Calculated properties

With HSE06@PBE, we obtain for Mo₂S₃Te (P3m1) a computed band-gap energy of 0.8 eV.
With r2SCAN, we obtain for tetragonal tungstic oxide (P4/nmm) (+3% [110] uniaxial strain, lateral dimensions fixed) a computed band-gap energy of 0.5 eV. Measurements on WO3 (P21/c) find a band gap of 2.8 eV (n-type).
Calculations on AuCu₂I₃ (P3m1) (-2.4% [11-20] uniaxial strain) with PBE+D4 yield a computed band-gap energy of 0.4 eV.
With PBEsol, we obtain for cotunnite-type strontium hydride a computed band-gap energy of 2.9 eV.
Calculations on GeO₂Sn (Cmc2₁) (external pressure of 4.5 GPa) with HSE06@PBE yield a computed band-gap energy of 1.9 eV.
Calculations on Hf₂LaNaO₆ (I-42m) with PBE yield a computed band-gap energy of 4.1 eV.
Calculations on GeHfSiTi (Pmm2) (external pressure of 4 GPa) with PBE yield a computed band-gap energy of 0.0 eV.
Calculations on lanthanum lutetium oxide (P3m1) ((0001) plane strained biaxially by +1%) with r2SCAN yield a computed band-gap energy of 4.5 eV. When unstrained LaLuO3 (perovskite, Pnma) is measured, the optical gap is 5.6 eV.
With TPSS, we obtain for As₂HfLi₅N (P4/mmm) a computed band-gap energy of 0.0 eV.
Calculations on In2GaP2As (P3m1) with PBE0 yield a computed band-gap energy of 1.6 eV.
Calculations on Al₂SSe (Pmn2₁) with HSE06@PBE yield a computed band-gap energy of 2.4 eV.
With GLLB-SC, we obtain for germanium-III a computed band-gap energy of 0.5 eV.
With r2SCAN, we obtain for vacancy-ordered double perovskite Rb2TeCl6 (Fm-3m) a computed band-gap energy of 2.8 eV. In experiments on Rb2TeCl6 (Fm-3m), the optical gap is 2.38 eV (300 K, diffuse reflectance).
With rev-vdW-DF2, we obtain for FH₃Na₄ (Pm-3m) (+1% [110] uniaxial strain) a computed band-gap energy of 4.0 eV.
Calculations on Hf₃S₂Se₈Ta₂ (Cm) ((010) plane strained biaxially by +1%) with PBE yield a computed band-gap energy of 0.0 eV.
With GFN1-xTB (tight binding), we obtain for NbMoS2Se2 (Cm) a computed band-gap energy of 0.0 eV.
With PBE, we obtain for Al₂BiLaO₆ (I-42m) a computed band-gap energy of 2.4 eV.
With HSEsol, we obtain for MoO₅W (I4mm) (external pressure of 3 GPa) a computed band-gap energy of 0.0 eV.
Calculations on YAlN2 (C2) with HSE06@PBE yield a computed band-gap energy of 3.1 eV.
Calculations on TiMoH (Amm2) (-2.4% biaxial strain in the (001) plane) with revPBE yield a computed band-gap energy of 0.0 eV.
With PBEsol, we obtain for CdHgO2 (P4/mmm) (+0.8% biaxial strain in the (001) plane) a computed band-gap energy of 0.0 eV.
With PBE, we obtain for BiGeSb₃Se₇ (P3m1) (remark: doubtful: so small a gap may close between the k-points) a computed band-gap energy of 0.1 eV.
With HSE06@PBE, we obtain for CdP₂S₆Zn (C2) ((001) plane strained biaxially by +2%) a computed band-gap energy of 2.8 eV.
With optB88-vdW, we obtain for c-boron nitride (external pressure of 3 GPa) a computed band-gap energy of 4.7 eV. Experiment gives BN (zincblende, F-43m) at ambient pressure a band gap of 6.4 eV (300 K).